Computed values

orthorhombic ordered PbSnSe0.5STe0.5 [Pmmm] / optB86b-vdW (remark: doubtful: the cell and its end members may not have kept one structure) / energy of mixing from Pb2Sn2Se3Te and Pb2Sn2S3Te in the Pmmm structure 11.41 meV/atom
orthorhombic tungsten molybdenum silicide (WMoSi) [Pmmn] / HISS+SOC / density of states within about 0.2 eV of the Fermi level 0.272 states/eV per atom
monoclinic Y10PN [P2/m] / r2SCAN / density of states within about 0.4 eV of the Fermi level 1.183 states/eV per atom / shear modulus (Hill average) 23.85 GPa / Young's modulus (Hill average) 61.21 GPa / highest zone-centre vibration of the computed cell 388.7 cm⁻¹ / energy of mixing from Y5N and Y5P in the R-3m structure 21.12 meV/atom / Poisson's ratio (Hill average) 0.283
rhombohedral Sn3ZrS6Se2 [R-3m] / PET-MAD-S 1.6 (machine-learned potential) / shear modulus (Hill average) 25.43 GPa / Young's modulus (Hill average) 63.60 GPa / elastic constant C11 79.12 GPa / elastic constant C12 26.05 GPa / elastic constant C13 21.42 GPa / elastic constant C33 86.51 GPa
cubic intermetallic CaAgAl4 [F-43m] / WC (remark: doubtful) / density of states within about 0.2 eV of the Fermi level 0.677 states/eV per atom
tetragonal ordered GaP0.4As0.2Sb0.4 [I-4m2] / PET-MAD-S 1.6 (machine-learned potential) / lowest optical phonon at the zone centre (negative if imaginary) 53.47 cm⁻¹
orthorhombic tantalum oxide (Ta2O5) [Cmmm], at 6 GPa / PBEsol / elastic Debye temperature 411.2 K
monoclinic zirconium vanadium titanium silicide (Zr2VTiSi4) [Pm] / MACE-MPA-0 (machine-learned potential) / lowest optical phonon at the zone centre (negative if imaginary) 128.7 cm⁻¹
tetragonal copper yttrium scandium nitride (CuY2ScN) [P4/mmm] / r2SCAN / resistivity times mean free path, ρλ (along c) 20.14 10⁻¹⁶ Ω m²
tetragonal yttrium ruthenium antimonide (YRu2Sb2) [I4/mmm] / r2SCAN / density of states within about 0.2 eV of the Fermi level 0.412 states/eV per atom / Drude plasma energy (mean over directions) 3.774 eV / Drude plasma energy (in the basal plane) 3.047 eV / Drude plasma energy (along c) 4.916 eV / resistivity times mean free path, ρλ (mean over directions) 19.57 10⁻¹⁶ Ω m² / resistivity times mean free path, ρλ (in the basal plane) 26.47 10⁻¹⁶ Ω m²
3R-WS2, -2.4% uniaxial strain along [1-100] / GFN1-xTB (tight binding) (remark: doubtful: it relaxed to a cell whose proportions differ from the given one's by over 8%) / volume 16.7 Å³ per atom [lab value: unstrained WS2 (R3m): volume 17.74 Å³/atom (diffraction)]
rhombohedral ZnBe3S2Se2 [R3m] / B1WC / theoretical band gap 2.74 eV